DFT results

rock-salt ZrN (Fm-3m) / RPBE+SOC / V/N 12 Å³/atom [experimental value: volume = 11.99 Å³/atom (diffraction)]
V₂STe₂ (P6̄m2, #187) / DFT-PBEsol / cell length a 3.756 Å / lattice constant c 8.705 Å / mass density 6.076 g/cm^3 / average distance from each atom to its closest neighbor 2.488 Å / min. S–1NN distance 2.168 Å / largest S–ligand distance in the first coordination shell 2.168 Å
SiGe5N8 (Pm), +2.4% uniaxial strain along [010] / PET-OMAD-S (machine-learned potential) / elastic strain energy 7.908 meV per atom / σ (uniaxial, tension positive) 8.599 GPa
W₄Mo₃ (Fmm2, #42), -0.5% equibiaxial strain in (001) / EAM (force field) / elastic strain energy 1.296 meV per atom / ⟨σ∥⟩ (tension positive) -2.653 GPa
CdCu₂O₃ (I4̄m2, #119) / DFT-PBEsol / total magnetic moment per atom 0.0 μ_B/atom
Pd4Se3S5 (R3), +1.6% biaxial strain in the (0001) plane, other dimensions held / DFT (r2SCAN) / average distance from each atom to its closest neighbor 2.287 Å / min. Se–1NN distance 2.222 Å / largest Se–ligand distance in the first coordination shell 2.222 Å
CoNi3Si4 (Pm) / GFN1-xTB (tight binding) (remark: doubtful: it relaxed to a cell whose proportions differ from the given one's by over 8%) / V/N 13 Å³/atom
B20 CoSi (P213), +1.2% biaxial strain in the (001) plane / DFT-PBEsol / V/N 11 Å³/atom
rocksalt YS, at 2 gigapascals / PET-OMat-S (machine-learned potential) / V/N 21 Å³/atom [experimental value: YS (Fm-3m) at ambient pressure: volume = 20.65 Å³/atom (diffraction)]
Ag₃CuIn₈ (C222, #21), -4.5% equibiaxial strain in (001) / DFT-PBE / V/N 21 Å³/atom
berthierite (FeSb2S4) (Pnma), +2.4% biaxial strain in the (001) plane, other dimensions held / DFT (r2SCAN) / theoretical bandgap 0.7 eV
AuCl (P6₃mc, #186) / DFT-PBEsol / mass density 8.841 g/cm^3 / cell length a 3.504 Å / lattice constant c 8.211 Å / average distance from the Au site to its 4 nearest neighbors 2.600 Å [experimental value: AuCl (I41/amd): density = 7.8 g/cm³ (293 K, pycnometry)]
Ge₄S₃Se₅ (C2, #5), -2% equibiaxial strain in (001) / DFT-PBE / V/N 27 Å³/atom
Zr₂CN (P4/mmm, #123) / DFT (LDA) / elastic tensor component C13 112.0 GPa / elastic tensor component C33 576.5 GPa / elastic tensor component C44 170.5 GPa / Poisson's ratio (Voigt–Reuss–Hill average) 0.209 / polycrystalline longitudinal sound velocity 8.550 km s⁻¹ / polycrystalline transverse sound velocity 5.186 km s⁻¹
In2NP (Pmc21), -2% uniaxial strain along [100] / SevenNet-l3i5+D3(BJ) (machine-learned potential) / V/N 20 Å³/atom
K₂CrO₄ (Cmcm, #63), in the Ag₂CrO₄ lattice / DFT (r2SCAN) / theoretical direct gap Eg,dir 3.340 eV
akimotoite (MgSiO3) (R-3) / DFT (r2SCAN) / V/N 9 Å³/atom [experimental value: volume = 8.75 Å³/atom (diffraction)]
W₄Se₇Te (Cm, #8), +1.2% equibiaxial strain in (100) / DFT (LDA) / reciprocal of the direction-averaged inverse hole effective mass 0.843 m₀
NiCoSi₄ (P4/mmm, #123) / PET-OMat-S (machine-learned potential) / V/N 13 Å³/atom
Ge₂Sc₂Te₅ (Cm, #8) / SevenNet-0 (machine-learned potential) / V/N 30 Å³/atom
TiSnSe₄ (P3m1, #156) / PBE+D3(BJ) / bulk modulus B0 35 GPa
Zr₂GeSiO₈ (I4̄, #82), ε_[100] = -0.8%, uniaxial / DFT-PBE / V/N 10 Å³/atom
NiCu (Pmmn, #59), +1.5% equibiaxial strain in (001) / DFT-PBEsol / cell length a 2.518 Å / cell parameter along the b axis 4.138 Å / lattice constant c 4.244 Å / mass density 9.181 g/cm^3 / average distance from each atom to its closest neighbor 2.444 Å / min. Ni–1NN distance 2.444 Å
Cd₆PAs₃ (R3̄m, #166) / SevenNet-0 (machine-learned potential) / enthalpy of formation 0.1 eV atom⁻¹